formula  space group  system  functional  remark  result  experiment
orthorhombic Mg3WN3  Cmcm  -  DFT-r2SCAN  -  mean atomic volume 11.5 Å³/atom  -
monoclinic SnSTe  C2/m  -  rVV10  -  electronic density of states near the Fermi level (within about 0.2 eV) 0.328 states/eV per atom  -
orthorhombic Mn4GaAl  Cmmm  -  DFT-PBEsol  -  lowest q = 0 optical phonon frequency ν_opt (minus sign if imaginary) 200.7 1/cm  -
orthorhombic LaYO2BrI  Imm2  -  SCAN+rVV10  -  ΔHf -3.32 eV per atom  -
orthorhombic BeZn3S2Se2  Cmm2  -  DFT-r2SCAN  -  unit cell dimension a 7.615 Å; b lattice parameter 7.659 Å; c lattice constant 5.398 Å; volumetric mass density 4.507 g cm⁻³; mean nearest-neighbour (NN) spacing 2.254 Å  -
zinc metagermanate ilmenite  -  -  PBEsol+D3(BJ)  -  mean atomic volume 9.9 Å³/atom  -
AlZr  P4/nmm  -  DFT-r2SCAN  -  electronic density of states near the Fermi level (within about 0.2 eV) 0.826 states/eV per atom; average band velocity magnitude at EF 3.971 10⁵ m/s; unscreened plasma energy averaged over polarisation directions 5.316 eV; basal-plane Drude plasma energy ħω_p 6.033 eV; bare c-axis plasma frequency ωp,c 3.463 eV; orientation-averaged ρλ product 9.714 10⁻¹⁶ Ω m²  -
rhombohedral K2BaMo2O8  R-3m  -2% strain applied along the [1-100] axis  r2SCAN0  -  calculated band gap 7.04 eV  -
SnZnS2  R3m  +1.5% biaxial strain in the (0001) plane  PBEsol on HSE06 bands with spin–orbit coupling  doubtful  orientation-averaged electron mobility at 300 K 34.28 cm² V⁻¹ s⁻¹; average in-plane electron mobility at 300 K (strain plane) 42.25 cm² V⁻¹ s⁻¹; μe at 300 K (⊥ strained plane) 18.36 cm² V⁻¹ s⁻¹; μp at 300 K (isotropic average) 33.50 cm² V⁻¹ s⁻¹; mean μp within the strained plane at T = 300 K 15.52 cm² V⁻¹ s⁻¹; p-type carrier mobility at 300 K, perpendicular to the plane of applied strain 69.46 cm² V⁻¹ s⁻¹  -
HgSe  P3221  -2.25% uniaxial strain along [1-100], other dimensions held  DFT-r2SCAN  -  energy difference ΔE with respect to the unstrained lattice 1.268 meV/atom; uniaxial stress (+ tensile, − compressive) -0.683 GPa  -
tetragonal CaSnSe2  P4/mmm  -  DFT (LDA)  -  elastic constant C44 16.42 GPa; polycrystalline Poisson's ratio ν (Hill average) 0.276; polycrystalline longitudinal sound velocity 4.389 km/s; polycrystalline shear wave velocity 2.443 km/s; Debye temperature from elastic wave velocities 276.6 K  -
monoclinic YInGaAlN4  Pm  -  DFT-r2SCAN  -  ΔHf -0.91 eV per atom  -
trigonal YGa3Al2  P-3m1  -  DFT-PBEsol  -  mean atomic volume 18.2 Å³/atom  -
cubic CrSe2 (chromium diselenide)  Pa-3  using the CrS2 cell parameters  DFT-PBEsol  -  electronic density of states near the Fermi level (within about 0.4 eV) 0.399 states/eV per atom; degree of spin polarisation around EF -84.66 %; largest on-site spin moment 1.980 Bohr magnetons  -
rhombohedral InGa3Sb2As2  R3m  -  DFT-PBEsol  without LO-TO splitting  top zone-centre optical mode 250 1/cm  -
beta-molybdenum monoboride  -  -  DFT-r2SCAN  -  electronic density of states near the Fermi level (within about 0.2 eV) 0.421 states/eV per atom; average band velocity magnitude at EF 6.102 10⁵ m/s  -
orthorhombic MoW3  Immm  -  DFT-PBEsol  -  calculated band gap 0.00 eV  -
cubic Au3VSe4  P-43m  -  DFT-PBEsol  doubtful  static dielectric constant ε0 11.5  -
rock-salt tin selenide  Fm-3m  -  DFT-PBEsol  without LO-TO splitting  top zone-centre optical mode 38 1/cm  -
hexagonal ScAlSi  P-62m  -  PET-OMAD-S (machine-learned potential)  -  ΔHf -0.60 eV per atom  -
monoclinic ZnCdSi2Ge2O10  C2  -  r2SCAN+D3(BJ)  doubtful: it includes the strain energy of another functional's geometry  CdSiGeO5–ZnSiGeO5 mixing energy (C2/c endmembers as reference) 32.41 meV/atom  -
CaAsPN4  Cc  -  DFT-r2SCAN  -  mean atomic volume 12.6 Å³/atom  -
cubic MgO (magnesium oxide)  Fm-3m  -0.8% strain applied along the [110] axis  GW (G0W0@r2SCAN)  -  calculated band gap 7.79 eV  unstrained MgO (Fm-3m): band gap = 7.8 eV
orthorhombic CoGe (cobalt monogermanide)  Pnma  (010) in-plane biaxial strain of -3%  DFT-r2SCAN  -  electronic density of states near the Fermi level (within about 0.2 eV) 0.774 states/eV per atom; energy difference ΔE with respect to the unstrained lattice 10.30 meV/atom; mean in-plane normal stress in the tension-positive convention -3.106 GPa  -
tetragonal In5P4Sb  I-4m2  -3% biaxial (001) strain at constant perpendicular cell length  GFN1-xTB (tight binding)  -  energy difference ΔE with respect to the unstrained lattice 23.56 meV/atom; mean in-plane normal stress in the tension-positive convention -4.817 GPa  -
rutile tin dioxide  -  (100) in-plane biaxial strain of +3%  M08-SO  -  calculated band gap 5.75 eV  unstrained SnO2 (P42/mnm): band gap = 3.6 eV (bulk)
ZnIn4P4S  R3m  -  r2SCAN+rVV10  -  harmonic mean of the directional hole effective masses 0.228 m₀  -
TiNbWN3  P-6  -  DFT-r2SCAN  -  mean atomic volume 10.2 Å³/atom  -
Nb2H  C222  -  SOGGA  -  electronic density of states near the Fermi level (within about 0.2 eV) 0.592 states/eV per atom; average band velocity magnitude at EF 5.000 10⁵ m/s; arithmetic mean of the Voigt and Reuss shear moduli 41.29 GPa; Hill Young's modulus EH 115.6 GPa; unscreened plasma energy averaged over polarisation directions 6.238 eV; orientation-averaged ρλ product 7.876 10⁻¹⁶ Ω m²  -
monoclinic K2ThI5Br  Cm  -  rVV10  -  mean atomic volume 45.7 Å³/atom  -
tetragonal Hf2ZrC3  I4/mmm  -  DFT-r2SCAN  -  unit cell dimension a 3.298 Å; c lattice constant 13.99 Å; volumetric mass density 10.56 g cm⁻³; mean nearest-neighbour (NN) spacing 2.318 Å  -
monoclinic Hf2S3Se  Pm  (100) in-plane biaxial strain of -0.75%  PET-MAD-S 1.6+D3(BJ) (machine-learned potential)  -  lowest q = 0 optical phonon frequency ν_opt (minus sign if imaginary) 62.01 1/cm  -